* SnSi9 (space group Cm), Ge substituting for Si (site 1 of 5), 1 in 27: r2SCANh (remark: doubtful: the k-points may have missed a band edge, or a crossing of bands) calculated largest energy gap near the Fermi level 0.845 eV, calculated E_gap (HOMO-LUMO) 0.845 eV
* Ba2SiSe4 (space group Ama2): HSE06 calculated largest energy gap near the Fermi level 3.527 eV, calculated E_gap (HOMO-LUMO) 3.527 eV
* lithium iodide (space group Fm-3m): HSE12s calculated largest energy gap near the Fermi level 5.245 eV, calculated E_gap (HOMO-LUMO) 5.245 eV; vs experiment: band gap = 5.9 eV
* GaB5P6 (space group Cm), neutral antisite boron on the phosphorus sublattice (site 3 of 6), 24-atom supercell: mTASK calculated largest energy gap near the Fermi level 0.521 eV, calculated E_gap (HOMO-LUMO) 0.000 eV
* calcium scandium oxide (space group I4_1/amd): PBE0 calculated largest energy gap near the Fermi level 6.300 eV, calculated E_gap (HOMO-LUMO) 6.300 eV
* H2NiSeO5 (space group C2/c): HSE06 calculated largest energy gap near the Fermi level 4.826 eV, calculated E_gap (HOMO-LUMO) 4.826 eV, highest spin moment of any atom 1.750 μ_B
* MgPb4S4Se (space group Cm), iodine-on-sulfur substitution (site 4 of 4), on 1 of 12 sublattice sites: WC calculated largest energy gap near the Fermi level 0.489 eV, calculated E_gap (HOMO-LUMO) 0.000 eV
* Ba2ZrSnO6 (space group Fm-3m), selenium-on-oxygen substitution, on 1 of 24 sublattice sites: evGW@r2SCAN calculated largest energy gap near the Fermi level 5.497 eV, calculated E_gap (HOMO-LUMO) 5.497 eV; vs experiment: undoped BaZr0.5Sn0.5O3 (alloy, Pm-3m): band gap = 4.2 eV (UV-vis diffuse reflectance at room temperature)
* ilmenite-type ZnTiO3 (space group R-3), Sb substituting for Zn, 1 in 8: r2SCAN+D3(BJ)-ATM calculated largest energy gap near the Fermi level 1.763 eV, calculated E_gap (HOMO-LUMO) 0.000 eV; vs experiment: undoped ZnTiO3 (R-3): band gap = 3.1 eV
* Sn2GeSi (space group I-42d): HISS+SOC calculated largest energy gap near the Fermi level 0.870 eV, calculated E_gap (HOMO-LUMO) 0.870 eV
* YScIn2N4 (space group C2/m), neutral antisite scandium on the indium sublattice (site 2 of 2), 32-atom supercell: HSE06 calculated largest energy gap near the Fermi level 2.196 eV, calculated E_gap (HOMO-LUMO) 2.196 eV
* LaScGeO5 (space group C2/c): r2SCAN+rVV10 calculated largest energy gap near the Fermi level 4.536 eV, calculated E_gap (HOMO-LUMO) 4.536 eV
* CsKAgSb (space group P21/m), Si substituting for Sb, 1 in 8: HSE06 calculated largest energy gap near the Fermi level 0.999 eV, calculated E_gap (HOMO-LUMO) 0.999 eV, total magnetic moment per cell 1 μ_B, highest spin moment of any atom 0.269 μ_B
* Ag2PbBr4 (space group C2/m): HSE06 calculated largest energy gap near the Fermi level 3.432 eV, calculated E_gap (HOMO-LUMO) 3.432 eV
* CdZnSi2As4 (space group I-4): HSE06 calculated largest energy gap near the Fermi level 1.702 eV, calculated E_gap (HOMO-LUMO) 1.702 eV
* In3Al2PSb4 (space group Cm), silicon-on-indium substitution (site 2 of 3), on 1 of 9 sublattice sites: HSE06 calculated largest energy gap near the Fermi level 0.743 eV, calculated E_gap (HOMO-LUMO) 0.000 eV